At the phonons at Γ and the response to a field (r2SCAN+rVV10) level, monoclinic vanadium oxide (V2O5) (#12) shows a static dielectric constant εs (AMSET input) of 17.5 and an effective PO phonon energy ħω_PO of 94 meV.
According to HSE06, orthorhombic Zn6Pd3O12B2 (#65) has a calculated min. direct gap of 2.55 eV, a ρ of 5.49 g/cm³ and an E_hull (compound itself excluded from the hull) of 82 meV/atom.
According to r²SCAN, 1T-TaS2 has a width of the photon-energy range with indefinite permittivity of 0.29 eV, a CIELAB chroma of 22, a CIE L* of 71, a CIE a* of -3, a b* component in CIE L*a*b* color space of 21 and a minimum plasma energy over polarizations of 2.17 eV.
At the r2SCANh level, tetragonal indium aluminum arsenide (In2Al3As5) (#119) shows a formation energy from the elements of -0.55 eV/atom.
According to HSE06, orthorhombic tin sulfide (SnS) (#40) has a calculated bandgap of 0.69 eV. In experiments on SnS (phase not stated), the band gap is 1.1 eV (indirect, bulk).
According to r²SCAN, the (01-15) surface of MoZnAs2 (R3m) (remark: perhaps lowered by a distortion) has an E_surf of 0.96 J m⁻².
At the r²SCAN level, LiCa2NiH6 (Fm-3m) shows a ρ of 2.75 g/cm³, a cohesive energy of 2.94 eV/atom and a D(EF) of 0.153 per eV per atom.
At the r2SCANh level, monoclinic iridium tantalum oxide (Ir5Ta9O30) (#5) shows a formation energy from the elements of -2.31 eV/atom.
At the r²SCAN level, orthorhombic La2Si2O7 (#62) shows a V/N of 14.7 Å^3/atom. In the lab, La2Si2O7 (P-1) shows a volume of 13.17 Å³/atom (diffraction).
At the a learned potential, harmonic, on a structure that the potential relaxed and DFT didn't level, hexagonal molybdenum telluride (MoTe2) (#194) (at: M) shows a MLIP-predicted lowest ω_opt(Γ) (< 0 if imaginary) of 27 1/cm, an ω_max(Γ) (MLIP, no LO-TO splitting) of 294 1/cm, a MLIP-predicted frequency of the softest cell-doubling mode (negative for an unstable mode) of 19 1/cm, a frequency of the most unstable phonon mode with a machine-learned interatomic potential (negative, or 0 if all modes are stable) of 0 1/cm, a phonon ω_max (MLIP) of 294 1/cm and a first moment of the normalised phonon DOS from a machine-learned potential of 161 1/cm. In the lab, MoTe2 (P63/mmc) shows a highest zone-centre phonon of 290 cm⁻¹ (micro-Raman).
According to r2SCAN, from the optical spectrum, tetragonal Mn-Pd compound MnPd4 (#87) has a plasma frequency of the conduction electrons of 3.28 eV.
At the r²SCAN level, the (11-20) surface of V3MoN4 (P-6m2) shows an E_surf of 3.26 J m⁻².
According to r²SCAN, monoclinic Sr2Sb2O5 (#11) has a ρ of 5.03 g/cm³, an E_hull (compound itself excluded from the hull) of -49 meV/atom and a cohesive energy of 4.85 eV/atom.
According to r2SCANh, monoclinic BiAl2HgSbTe (#8) has a formation energy from the elements of -0.18 eV/atom.
At the r2SCAN+rVV10 level, monoclinic Pb-Bi compound PbBi3 (#12) shows a shear modulus of 12 GPa and a Young's modulus (Y) of 31 GPa.
According to r²SCAN, monoclinic Lu2GeO5 (#15) has a r2SCAN electronic dielectric constant of 3.53.